First-principles data

At the r2SCAN meta-GGA level, NiSi2P3 (space group Imm2) shows a volume of 17.1 Å³/atom. At the r2SCAN meta-GGA level, witherite (BaCO3) (space group Pnma) shows a volume of 15.3 Å³/atom. When it is measured, the volume is 15.19 Å³/atom (diffraction). At the r2SCAN meta-GGA level, ScRhAl (space group Pnma) shows a volume of 16.9 Å³/atom. According to r2SCAN meta-GGA, Zr4TaC4 (space group I4/m) has a volume of 14.0 Å³/atom. According to r2SCAN meta-GGA, SrNiAl4 (space group Pmma) has a volume of 19.1 Å³/atom. At the HSEsol level, CuZn2AlTe4 (space group I-42m) shows a volume of 27.4 Å³/atom. According to r2SCAN meta-GGA, Ba2Mg16Ga (space group R3m) has a volume of 26.1 Å³/atom. At the r2SCAN meta-GGA level, SrRh4Sb2 (space group P4_2/mnm) shows a volume of 19.0 Å³/atom. At the r2SCAN meta-GGA level, HfPtZn (space group Cmcm) shows a volume of 17.0 Å³/atom. According to r2SCAN meta-GGA, Y3Ga3Al (space group C2/m) has a volume of 22.3 Å³/atom. According to r2SCAN meta-GGA, CsCd4As3 (space group P4/mmm) has a volume of 28.1 Å³/atom. Experiment gives it a volume of 27.29 Å³/atom (200 K, diffraction). At the r²SCAN+rVV10 level, CeScSb (space group I4/mmm) shows a volume of 27.9 Å³/atom.